Simulation summary

As4Se5 [P21/m], at 6 GPa by rVV10 (remark: without LO-TO splitting) -> highest zone-center phonon 244 cm⁻¹
LaPd₄Zn [#65] by HSE (remark: without LO-TO splitting) -> highest zone-center phonon 245 cm⁻¹
RbNaMgO₂ [#15], at p = 5 GPa by r²SCAN (remark: without LO-TO splitting) -> highest zone-center phonon 630 cm⁻¹
In₂Al₃As₃P₂ [#44] by GGA-PBEsol (remark: without LO-TO splitting) -> highest zone-center phonon 409 cm⁻¹
YPSe₄ [#2], at p = 1.5 GPa by MACE-MPA-0+D3(BJ) (machine-learned potential) (remark: without LO-TO splitting) -> highest zone-center phonon 431 cm⁻¹
SO₂ [#1], at p = 0.5 GPa by HSE06+D3 (remark: without LO-TO splitting) -> highest zone-center phonon 1346 cm⁻¹; vs measured: SO2 (Aea2) at ambient pressure: highest zone-centre phonon = 1322 cm⁻¹ (infrared absorption)
RbScS₂ [#166], with the lattice vectors of RbYS₂ by PET-OMAD-S (machine-learned potential) (remark: without LO-TO splitting) -> highest zone-center phonon 286 cm⁻¹
TaMn4Ru [F-43m], -1% biaxial strain in the (111) plane by MACE-MPA-0 (machine-learned potential) (remark: without LO-TO splitting) -> highest zone-center phonon 164 cm⁻¹